First-principles data

Ga1 Li3 in Fm-3m; DFT-r2SCAN; lowest optical phonon at the zone centre (negative if imaginary) 204.0 cm⁻¹
Cs1 Na2 Nb1 O4 in I-42m, -1% equibiaxial strain in (001); DFT-r2SCAN; lowest optical phonon at the zone centre (negative if imaginary) 91.78 cm⁻¹; mean electronic relative permittivity 2.844; long-wavelength refractive index (mean over directions) 1.686; birefringence (extraordinary less ordinary index) 0.014
Cd1 O3 Pb1 in R-3; SevenNet-0 (machine-learned potential); lowest optical phonon at the zone centre (negative if imaginary) 79.47 cm⁻¹
antiperovskite Sr3PbO, under biaxial strain of +2% in the (110) plane, other dimensions fixed; vdW-DF2; lowest optical phonon at the zone centre (negative if imaginary) 50.21 cm⁻¹
Li4Co in I4/m; DFT-HSE06; lowest optical phonon at the zone centre (negative if imaginary) 126.0 cm⁻¹
alpha-quartz GeO2, uniaxial [1-100] strain of +1.6%, laterally clamped; DFT-PBEsol; lowest optical phonon at the zone centre (negative if imaginary) 110.6 cm⁻¹; mean electronic relative permittivity 3.179; long-wavelength refractive index (mean over directions) 1.783 [measured: unstrained GeO2 (P42/mnm): electronic permittivity 4.1 (in the basal plane); unstrained GeO2 (quartz, P3121): refractive index 1.735]
I1 La1 O4 Y2 in P4/mmm; DFT-HSE06; lowest optical phonon at the zone centre (negative if imaginary) -27.98 cm⁻¹
F6 Fr1 Os1 in R-3m, under biaxial strain of +2% in the (10-10) plane, other dimensions fixed; DFT-r2SCAN; lowest optical phonon at the zone centre (negative if imaginary) -26.88 cm⁻¹
Al1 Lu1 Mg1 O4 in Imma; DFT-r2SCAN; lowest optical phonon at the zone centre (negative if imaginary) 75.14 cm⁻¹
ordered CsTaTe0.5S0.5Se2 in P1; PET-MAD-S 1.6 (machine-learned potential); lowest optical phonon at the zone centre (negative if imaginary) 20.12 cm⁻¹
Hf2 Mo1 in I4/mmm, at the lattice parameters of Ti2Mo; DFT-PBEsol; lowest optical phonon at the zone centre (negative if imaginary) 118.7 cm⁻¹
Cd1 Cl6 Rb2 Sr1 in Fm-3m, at the lattice parameters of Cs2SrCdCl6; DFT-r2SCAN; lowest optical phonon at the zone centre (negative if imaginary) -52.73 cm⁻¹; mean electronic relative permittivity 2.586; long-wavelength refractive index (mean over directions) 1.608; birefringence (extraordinary less ordinary index) 0.000
Be1 Te1 in P4_2/mnm, pressurized to 2 GPa; DFT-r2SCAN; lowest optical phonon at the zone centre (negative if imaginary) 12.06 cm⁻¹; mean lattice thermal conductivity at 300 K 27.77 W/(m K); lattice thermal conductivity across the c axis at 300 K 21.85 W/(m K); lattice thermal conductivity along the c axis at 300 K 39.62 W/(m K); mean lattice thermal conductivity at 300 K with a single isotope of each element 33.38 W/(m K)
TaNi2Al in Fm-3m, +1% biaxial strain in the (001) plane, other dimensions held; PET-MAD-S 1.6 (machine-learned potential); lowest optical phonon at the zone centre (negative if imaginary) 111.3 cm⁻¹
Cu1 Hf8 Rh2 Ru1 in I4/mmm; DFT-PBEsol; lowest optical phonon at the zone centre (negative if imaginary) 56.66 cm⁻¹
Ir1 Pt1 Zn1 Zr1 in I-4m2; DFT-PBEsol; lowest optical phonon at the zone centre (negative if imaginary) 122.6 cm⁻¹; resistivity from phonons at 300 K (in the basal plane) 21.06 μΩ cm; resistivity from phonons at 300 K (along c) 4.066 μΩ cm; electron-phonon coupling constant λ 0.219; electrons' mean free path at 300 K 15.24 nm